DFT results

Formula & Symmetry & Case & Method & Remark & Result & experiment \\
\hline
rhombohedral SrTiO$_{3}$ & R3m, No. 160 & - & HSE & - & calculated widest gap near the Fermi level 3.658 eV; calculated gap between filled and empty levels 3.658 eV & SrTiO3 (cubic perovskite, Pm-3m): band gap 3.25 eV \\
trigonal CdTe & P3m1, No. 156 & neutral antisite cadmium on the tellurium sublattice, 36-atom simulation cell & PBE0 & doubtful: the step to a band edge, which was taken from another method's bands, may not hold here & calculated widest gap near the Fermi level 0.997 eV; calculated gap between filled and empty levels 0.670 eV & undoped CdTe (β, F-43m): band gap 1.44 eV (300 K) \\
triclinic Y$_{4}$Ta$_{2}$Nb$_{2}$O$_{15}$N & P1, No. 1 & - & PBE0 & doubtful & calculated widest gap near the Fermi level 3.109 eV & - \\
SnPtS3Se & Ima2 & - & PBE0@PBE & - & calculated widest gap near the Fermi level 1.909 eV; calculated gap between filled and empty levels 1.909 eV & - \\
rhombohedral SnGeSSe & R3m, No. 160 & neutral selenium self-interstitial, 28-atom simulation cell & r²SCAN & - & calculated widest gap near the Fermi level 0.312 eV; calculated gap between filled and empty levels 0.312 eV & - \\
trigonal GaInN$_{2}$ & P3m1, No. 156 & oxygen replacing nitrogen (next to 1 Ga and 3 In), 5.56% O-doped & GGA-PBE & - & calculated widest gap near the Fermi level 0.257 eV; calculated gap between filled and empty levels 0.000 eV & In0.5Ga0.5N (alloy, wurtzite, P63mc): band gap 1.75 eV (film, 295 K, optical absorption) \\
HfZrS4 & P-3m1 & Nb substituting for Zr, 1 in 9 & HSE & doubtful & calculated widest gap near the Fermi level 0.692 eV; net spin moment of the cell 1 μB & - \\
rhombohedral In$_{2}$ScGaO$_{6}$ & R3, No. 146 & neutral indium self-interstitial, 40-atom simulation cell & rVV10 & - & calculated widest gap near the Fermi level 1.521 eV; calculated gap between filled and empty levels 0.000 eV & - \\